Calculated properties

trigonal I1 K1 Pd1 S6 (space group P312, #149)
functional: MACE-MPA-0 (machine-learned potential)
C44: 4.09 GPa

K2ThF6 (space group P-62m)
functional: SevenNet-0 (machine-learned potential)
C44: 12.70 GPa
Hill-averaged Poisson ratio: 0.318
isotropic aggregate VP: 3.705 km/s
transverse acoustic velocity vT in polycrystalline form: 1.915 km/s
Debye temperature from elastic constants: 250.5 K

cubic nickel disilicide (space group Fm-3m, #225)
functional: GGA-PBEsol
C44: 74.36 GPa

cubic Cs3 Sr1 (space group Pm-3m, #221)
functional: LDA
C44: 3.57 GPa
Hill-averaged Poisson ratio: 0.285

rhombohedral Al3 As4 Ga2 P1 (space group R3m, #160)
functional: SevenNet-0 (machine-learned potential)
C44: 28.85 GPa

O3-type sodium thiochromite
functional: GGA-PBEsol
C44: 33.77 GPa
maximum atom-resolved spin moment: 2.681 Bohr magnetons
Hill-averaged Poisson ratio: 0.250
isotropic aggregate VP: 5.937 km/s
transverse acoustic velocity vT in polycrystalline form: 3.427 km/s
Debye temperature from elastic constants: 437.4 K
experimental value: ordered moment 3 μB (O3-type layered, rhombohedral, for Cr, quoted experimental value)

rhombohedral Cd1 H6 Pt1 (space group R-3, #148)
functional: SevenNet-l3i5 (machine-learned potential)
C44: 2.68 GPa
Hill-averaged Poisson ratio: 0.412
isotropic aggregate VP: 1.943 km/s
transverse acoustic velocity vT in polycrystalline form: 0.753 km/s
Debye temperature from elastic constants: 116.5 K

trigonal Al1 N2 Sc1 (space group P3m1, #156)
functional: PET-MAD-S 1.6 (machine-learned potential)
C44: 69.89 GPa

Ta6Co7 (space group R-3m)
functional: EAM (force field)
C44: 33.48 GPa

HgZnSSe (space group R3m)
functional: PET-OMAD-S (machine-learned potential)
C44: 19.35 GPa
Hill-averaged Poisson ratio: 0.342
isotropic aggregate VP: 3.611 km/s
transverse acoustic velocity vT in polycrystalline form: 1.770 km/s
Debye temperature from elastic constants: 206.1 K

cubic zinc monoselenide (space group Fm-3m, #225)
functional: GGA-PBE
C44: 34.49 GPa

tetragonal Co2 Ni1 Pt1 (space group P4/mmm, #123)
functional: SevenNet-l3i5 (machine-learned potential)
C44: 113.3 GPa
Hill-averaged Poisson ratio: 0.314
isotropic aggregate VP: 5.289 km/s
transverse acoustic velocity vT in polycrystalline form: 2.753 km/s
Debye temperature from elastic constants: 398.5 K

α-mercury(II) sulfide
functional: rev-vdW-DF2
C44: 18.37 GPa
Hill-averaged Poisson ratio: 0.249
experimental value: C44 21.4 GPa (cinnabar, single crystal)

trigonal Al5 Ti1 (space group P-3m1, #164)
functional: EAM (force field)
C44: 13.75 GPa
Hill-averaged Poisson ratio: 0.366
isotropic aggregate VP: 6.010 km/s
transverse acoustic velocity vT in polycrystalline form: 2.766 km/s
Debye temperature from elastic constants: 359.2 K

rhombohedral Cl1 I1 Ni1 O8 (space group R3, #146)
functional: rVV10
C44: 17.58 GPa
maximum atom-resolved spin moment: 1.524 Bohr magnetons
Hill-averaged Poisson ratio: 0.215

rhombohedral Ir1 Ni1 Si4 (space group R-3m, #166)
functional: PET-OMat-S (machine-learned potential)
C44: 37.32 GPa
Hill-averaged Poisson ratio: 0.401
isotropic aggregate VP: 5.394 km/s
transverse acoustic velocity vT in polycrystalline form: 2.189 km/s
Debye temperature from elastic constants: 302.5 K